crystal; space group; system; functional; cell volume per atom [Å^3/atom]; lab value
Ag₅S₃; P1̄; -; r2SCAN+rVV10; 19.6; -
MoS₃; P1̄; -; r2SCAN+rVV10; 20.7; -
Ge₃N₄W; P1̄; -; r2SCAN; 14.4; -
FeLaO₅Sn; C2/c; -; r2SCAN+U+rVV10; 13.6; -
Cs2ScInSn3; Pnma; -; r2SCAN; 56.0; -
CoO₄Te; I4₁md; -; r2SCAN+U; 11.2; -
CoMo₂NiPt₃; C2/m; spin polarisation off; r2SCAN; 13.8; -
CoSi₂Sn; P2₁/m; -; r2SCAN; 16.7; -
Ca₂O₆ReTi; P2₁/c; -; r2SCAN; 11.4; -
RaSnWO6; Pc; -; r2SCAN; 16.0; -
LaPtNbO6; P21/m; -; r2SCAN; 12.9; -
FeO₅ScZn₂; P6₃mc; -; r2SCAN+U; 11.6; -
InGaSe; P3m1; -; r2SCAN+rVV10; 23.6; -
Rb3Cu2O5; Cmcm; -; r2SCAN+U; 21.6; -
N₃WY; Pbca; spin polarisation off; r2SCAN; 15.3; -
NiCuSi2; P42/nmc; -; r2SCAN; 12.6; -
V3Te2Se; Cmcm; -; r2SCAN+rVV10; 21.1; -
Mg₃Rh₂Sb₄; P3̄m1; -; r2SCAN+rVV10; 21.6; -
GeNb₄Te₈; Imm2; -; r2SCAN; 27.6; -
Ti2SnO4; P21/c; -; r2SCAN+U+rVV10; 11.9; -
Hf₂Ta₄W₇; R3̄m; -; BEEF-vdW; 18.2; -
Ba4Sr2Sn3Tc3O18; P4/mmm; -; HSE06; 13.3; -
Cu₂KNi₂S₃; P4mm; -; r2SCAN; 16.7; -
TaMn2Fe6; I41/amd; -; r2SCAN; 12.8; -
LiO₄VY; Pmc2₁; -; r2SCAN+U; 10.3; -
FeHMnO₃; Pna2₁; -; r2SCAN+U+rVV10; 9.9; -
Cu₆Mo; R3̄; -; r2SCAN; 12.2; -
AuNbSbTe₄; Cmcm; -; r2SCAN+rVV10; 29.5; -
CuO₅Ru; P2/m; -; r2SCAN+rVV10; 10.9; -
N₂O₅Zr; P2₁/m; -; r2SCAN+rVV10; 14.1; -
CuGe₃MgN₅; P2₁; -; r2SCAN; 11.5; -
L10 IrTa; -; -; r2SCAN+rVV10; 15.7; IrTa (Pmma): volume 15.47 Å³/atom (diffraction)